Formula, Symmetry, System, Theory, Remark, Highest zone-center phonon frequency [cm⁻¹], observed
PtS2Se2Sn, -, 2D sheet, MACE-MPA-0+D3(BJ) (machine-learned potential), without LO-TO splitting, 314, -
zinc-blende InAs, F-43m, -, DFT (PBEsol), without LO-TO splitting, 208, "highest zone-centre phonon 217.4 cm⁻¹ (zincblende, 300 K, polarized micro-Raman)"
GaSe, -, sheet, DFT-LDA, without LO-TO splitting, 312, -
ordered Sn0.5Ge0.5O2, Cmmm, lattice parameters set to TiGeO4 values, MACE-MPA-0 (machine-learned potential), without LO-TO splitting, 837, -
TiO2, Pnma, +1.5% shear strain between [100] and [010], DFT (PBEsol), without LO-TO splitting, 1007, "unstrained TiO2 (rutile, P42/mnm): highest zone-centre phonon 826 cm⁻¹ (Raman)"
GaInN3Sc, C2/m, -, PET-OMat-S (machine-learned potential), without LO-TO splitting, 626, -
CdSSeZn, P3m1, ε_biax = -2.4% in the (0001) plane, SevenNet-0 (machine-learned potential), without LO-TO splitting, 271, -
Ag2CuIn3Sn2, Pm, -, SevenNet-0 (machine-learned potential), doubtful: it relaxed to a cell whose proportions differ from the given one's by over 8%; without LO-TO splitting, 150, -
CdMgTe3Zn, P3m1, ε_biax = +0.5% in the (0001) plane, DFT (PBE), without LO-TO splitting, 254, -
L12 AuCu3, Pm-3m, -, PET-OMAD-S (machine-learned potential), without LO-TO splitting, 218, -
InBN2, P3m1, -, DFT (PBE), without LO-TO splitting, 1121, -
HfN, Fm-3m, lattice parameters set to TiN values, DFT (PBEsol), without LO-TO splitting, 717, -
cubic N4Si3, -, "under biaxial strain of +1% in the (001) plane, other dimensions fixed", DFT (PBE), without LO-TO splitting, 910, "unstrained N4Si3 (beta, P63/m): highest zone-centre phonon 1045 cm⁻¹ (ceramic, 300 K, micro-Raman)"
C2CrMnO6, R-3, -, PET-OMat-S (machine-learned potential), without LO-TO splitting, 1364, -
GaAlNP, P3m1, -, DFT-LDA, without LO-TO splitting, 556, -
half-Heusler CoSbZr, -, -, DFT (PBE), without LO-TO splitting, 228, -
Sb2S3, -, "sheet, +0.5% biaxial strain in its plane", PBEsol+D3, without LO-TO splitting, 292, -
As3Ga2In4Sb3, Amm2, -, MACE-MPA-0 (machine-learned potential), without LO-TO splitting, 167, -
AuIn8Sb, C222, -, PET-OMat-S (machine-learned potential), without LO-TO splitting, 122, -
CuIn2, I4/mmm, -, PBE+D3(BJ), without LO-TO splitting, 130, -
matlockite-type FISr, -, -, DFT (PBE), without LO-TO splitting, 292, -
ordered InP0.5As0.5, P-4m2, at 2 GPa, rSCAN, without LO-TO splitting, 309, -
CGe3, P-4m2, -, DFT (PBE), without LO-TO splitting, 540, -
Al2Ru, I4/mmm, ε_biax = -1% in the (001) plane, DFT (PBEsol), without LO-TO splitting, 452, -
Al3Co, Pm-3m, -, AM05, without LO-TO splitting, 414, -
Al3AsSb2, P3m1, ε_biax = -1% in the (10-10) plane, PET-OMAD-S (machine-learned potential), without LO-TO splitting, 353, -
Al3AsPSb, Imm2, -, SevenNet-0 (machine-learned potential), without LO-TO splitting, 377, -
BeS2SeZn2, Imm2, -, PET-MAD-S 1.6 (machine-learned potential), without LO-TO splitting, 548, -
Al2As3Ga2P, P-4m2, ε_biax = -0.5% in the (001) plane, r2SCAN meta-GGA, without LO-TO splitting, 431, -
AsScSe2Te, -, 2D sheet, r²SCAN+D3(BJ), without LO-TO splitting, 267, -
ordered Na2S0.5Se0.5, P4/mmm, ε_biax = +1% in the (001) plane, DFT (PBEsol), without LO-TO splitting, 238, -
Ga2AlN3, P3m1, +2% biaxial strain in the (0001) plane, PET-MAD-S 1.6 (machine-learned potential), without LO-TO splitting, 752, -